Computed values

When cubic trimanganese silicide (Mn3Si) [Pm-3m] is calculated with HISS, the calculated energy band gap is 0.00 eV. As measured, Mn3Si (Fm-3m) has a band gap of 0 eV (a metal, no gap). When NiSi [Pmmn] (+2.25% shear strain between [001] and [010]) is calculated with WC, the calculated energy band gap is 0.00 eV. As measured, unstrained NiSi (Pnma) has a band gap of 0 eV (metallic, no gap).